{"compound": "GaGeTe (gallium germanium telluride)", "space_group": "No. 12", "system": "+0.75% [100] uniaxial strain", "lab value": "unstrained GaGeTe (alpha, trigonal layered, R-3m): highest zone-centre phonon = 296 cm⁻¹ (300 K, Raman scattering)", "method": "r²SCAN+rVV10", "remark": "without LO-TO splitting", "top zone-centre optical mode [1/cm]": 296}
{"compound": "GaAuZr", "space_group": "No. 216", "method": "r2SCAN", "orientationally averaged effective hole mass (harmonic average) [mₑ]": 0.557}
{"compound": "ZnRu3Si2", "space_group": "No. 123", "method": "PET-MAD-S 1.6 (machine-learned potential)", "atomic volume [A^3/atom]": 12.7}
{"compound": "Cs2RbWO3F3", "space_group": "R3", "method": "r2SCAN", "stiffness matrix element C44 [GPa]": 20.66, "maximum zone-centre vibrational frequency of the computational cell [1/cm]": 921.8, "mixing energy relative to Rb3WO3F3 and Cs3WO3F3 in the R3 structure [meV atom⁻¹]": -24.89, "isotropic Poisson ratio (VRH)": 0.302, "polycrystalline P-wave velocity [km/s]": 3.335, "isotropic aggregate VS [km/s]": 1.777}
{"compound": "Hg2CaSr3Ge2", "space_group": "No. 115", "method": "LDA", "maximum zone-centre vibrational frequency of the computational cell [1/cm]": 172.3, "mixing energy relative to Sr2HgGe and Ca2HgGe in the Fm-3m structure [meV atom⁻¹]": 8.197}
{"compound": "HfSi2O6", "space_group": "No. 8", "system": "in the unit cell of HfTi2O6", "method": "HSE06", "calculated bandgap [eV]": 3.99}
{"compound": "NbMoZrN3", "space_group": "No. 156", "method": "r2SCAN", "ρ [g/cc]": 8.162, "mean NN distance [Å]": 2.202, "lattice parameter a [Å]": 3.142, "lattice parameter c [Å]": 7.665, "average distance from the Mo site to its 6 nearest neighbors [Å]": 2.200}
{"compound": "Ta4Ti", "space_group": "No. 166", "method": "HSE06", "atomic volume [A^3/atom]": 17.9}